DFT results

CrNiSb (space group P6̄2m), ε_biax = +1% in the (0001) plane by PET-OMat-S (machine-learned potential) => volume per atom 16.4 Å3/atom
calcite-type NiCO₃ by MACE-MPA-0 (machine-learned potential) => volume per atom 9.2 Å3/atom; vs measured: volume = 9.05 Å³/atom (diffraction)
MgNb₂O₆ (space group Cmmm) by SevenNet-0 (machine-learned potential) => bulk modulus B 161 GPa
PbSrSn₂O₆ (space group P6̄m2) by BLYP => computed lowest direct band-gap energy E_dir 2.595 eV
Y₃Al₂BN₆ (space group P3m1) by PET-OMAD-S (machine-learned potential) => formation energy -1.03 eV per atom
RbBC₇ (space group Amm2) by PET-OMAD-S (machine-learned potential) => bulk modulus B 98 GPa
SrCaSn2O6 (space group P4/mmm), on the lattice of SrPbSn2O6 by r²SCAN => mean nearest-neighbor separation 2.200 Å, ⟨d⟩ from the Ca site to its 12 NNs 2.865 Å
murashkoite (FeP) by r²SCAN => maximum site-projected spin moment 1.216 μB; vs measured: ordered moment = 0.46 μB (MnP-type orthorhombic, helimagnetic, for Fe, neutron diffraction)
ZrS₂ (space group P6₃mc) by PBE+D3(BJ) => computed energy band gap 0.80 eV; vs measured: ZrS2 (P-3m1): band gap = 1.82 eV
Ag₂Sb (space group R3̄m) by PET-OMAD-S (machine-learned potential) => lowest zone-centre optic mode frequency (negative when imaginary) 50.79 1/cm
B2 MgAg, ε_[110] = -1.5%, uniaxial by PET-OMAD-S (machine-learned potential) => lowest zone-centre optic mode frequency (negative when imaginary) 206.6 1/cm
W2MoS6 (space group P3m1), +3% biaxial strain in the (0001) plane, other dimensions held by rVV10 => strain energy 26.92 meV atom⁻¹, mean biaxial stress (tension positive) 7.298 GPa
β1-NiZn (space group P4/mmm) by GGA-PBEsol => theoretical density 8.947 g/cc, mean nearest-neighbor separation 2.484 Å, unit-cell edge length a 2.672 Å, c lattice constant 3.226 Å, ⟨d⟩ from the Zn site to its 8 NNs 2.484 Å; vs measured: a = 2.751, c = 3.211 Å (tetragonal)
GeSc₂Te₄, atomically thin sheet by PET-OMat-S (machine-learned potential) => formation energy -0.86 eV per atom
hexagonal WN (space group P6̄m2), ε_biax = +2% in the (0001) plane by LDA => electronic DOS in a window of about ±0.2 eV centered on the Fermi energy 0.484 states/eV per atom, ⟨vF⟩ 7.239 10⁵ m/s, strain energy 17.06 meV atom⁻¹, mean biaxial stress (tension positive) 13.10 GPa
ScAlO₃ (space group Cm), (100) biaxial strain, ε∥ = +2%, ε⊥ = 0 by rigid-ion Morse (force field) => strain energy 10.65 meV atom⁻¹, mean biaxial stress (tension positive) 7.249 GPa